Q: What does PBEsol give for Hf1 Mo1 N6 Zr4 [Pm] (remark: doubtful: the average over energy may be far from the value at the Fermi level itself, and can even change the other way)?
A: The density of states N(E) averaged over approximately E<sub>F</sub> ± 0.4 eV is 0.335 states/eV per atom.

Q: What does r2SCAN give for the (0001) surface of Pd3Ag [P63/mmc] (6.9 Å film)?
A: The surface energy σ is 1.3 J/m^2.

Experimentally, undoped PbSe (Fm-3m) has a band gap of 0.27 eV (powder, diffuse reflectance).
Q: What does HSE06 give for Na substituting for Pb in rock-salt lead(II) selenide [Fm-3m] (with 12.5% sodium)?
A: The calculated largest gap near E<sub>F</sub> is 0.511 eV and the calculated highest occupied to lowest unoccupied eigenvalue gap is 0.000 eV.

Task: estimate the HSE06 result for GaAl4P4As [Cm].
Answer: calculated largest gap near E<sub>F</sub> 2.183 eV and calculated highest occupied to lowest unoccupied eigenvalue gap 2.183 eV

Q: What does PET-OMAD-S (machine-learned potential) give for Au1 In2 La3 Mg1 Pt2 [Amm2] (remark: without LO-TO splitting)?
A: The highest Γ-point phonon frequency is 236 cm^-1.

Task: estimate the HSE06 result for a neutral vacancy on the S sublattice (site 2 of 7) in a sheet of Hf4 S7 Se1 (36-atom simulation cell, with respect to the elemental phases) (remark: doubtful: it includes the strain energy of another functional's geometry).
Answer: E<sub>form</sub> 4.2 eV

Task: estimate the PBEsol result for As1 Ba1 Cu1 [P2<sub>1</sub>3].
Answer: minimum optical phonon frequency ω<sub>min</sub> at the Γ point (imaginary modes negative) 65.64 cm^-1

Task: estimate the PBEsol result for the Co1 Ni1(10-11) surface [P-3m1] (8.2 Å thin film).
Answer: surface energy σ 3.1 J/m^2

Q: What does HSE06 give for the Al2 Ti1 V1(110) surface [P4/mmm] (7.7 Å thin film)?
A: The calculated E<sub>gap</sub> is 0.0 eV.

Q: What does r2SCAN give for Cd substituting for Pd (5-fold site) in Ba2PtPd3Ga4 [C222] (1 in 9) (remark: doubtful: it includes the strain energy of another functional's geometry)?
A: The ΔE<sub>sub</sub> is 0.9 eV.

Task: estimate the HISS result for the (0001) surface of Zr3NO [R-3] (20.8 Å film).
Answer: calculated E<sub>gap</sub> 0.0 eV

Task: estimate the r2SCAN result for the C1 P2 Sc4(010) surface [Pbam] (10.3 Å thin film).
Answer: density of states N(E) averaged over approximately E<sub>F</sub> ± 0.2 eV 0.841 states/eV per atom

Measurements on bulk AgInS2 (Pna21) find a band gap of 1.98 eV (300 K, polarized electroreflectance).
Q: What does PBEsol give for the orthorhombic AIS(100) surface (3.5 Å thin film)?
A: The calculated E<sub>gap</sub> is 1.7 eV.

Task: estimate the BLYP result for a neutral Ga antisite on the Si site in Ga2 Si1 Ta5 [Fmmm] (32 atoms per supercell).
Answer: density of states N(E) averaged over approximately E<sub>F</sub> ± 0.4 eV 0.462 states/eV per atom

Q: What does PBEsol give for CrCoNi2 [P4/mmm] (remark: doubtful)?
A: The net magnetization is 0.3 Bohr magnetons per atom.

Q: What does HSE06 give for the (100) surface of AgIn4 [I4/m] (6.9 Å film) (remark: doubtful)?
A: The density of states N(E) averaged over approximately E<sub>F</sub> ± 0.2 eV is 0.404 states/eV per atom.

Q: What does DD-PBE0 give for S substituting for F (site 2 of 3) in F7 Fr1 Y2 [Cmmm] (1-in-21 replacement) (remark: doubtful)?
A: The calculated largest gap near E<sub>F</sub> is 4.910 eV.

Experimentally, V (bcc, Im-3m) has a mean surface energy of 2.5 J/m².
Task: estimate the HSE12 result for the (111) surface of V [Im-3m] (3.4 Å film) (remark: doubtful: it includes the strain energy of another functional's geometry).
Answer: surface energy σ 2.5 J/m^2

Q: What does r2SCAN give for the (100) surface of Ge2Si [P21] (11.7 Å film, hydrogen-capped)?
A: The γ (relative to bulk and molecular H<sub>2</sub>) is 0.257 J/m^2.

Q: What does r²SCAN+SOC give for Pd1 Sr2 [Pnma] (remark: doubtful: it includes the strain energy of another functional's geometry)?
A: The E<sub>f</sub> is -0.4 eV/atom.

Task: estimate the HSE06 result for a neutral W antisite on the Mo site in Mo2 Ta1 W5 [I4/mmm] (32-atom simulation cell, with respect to the elemental phases) (remark: doubtful: it includes the strain energy of another functional's geometry).
Answer: E<sub>form</sub> 0.0 eV

Task: estimate the optB88-vdW result for a sheet of W3MoS4Te4 [Cm] (1 layer).
Answer: electron affinity 3.9 eV

Q: What does PET-OMat-S (machine-learned potential) give for Ti substituting for Si (4-fold site) in Pt2 Si3 [P6<sub>3</sub>/mmc] (1-in-18 replacement)?
A: The ΔE<sub>sub</sub> is -0.5 eV.

Q: What does r2SCAN give for the C1 V1 Zr2(10-10) surface [P6<sub>3</sub>/mmc] (11.1 Å thin film) (remark: doubtful)?
A: The WF is 3.6 eV.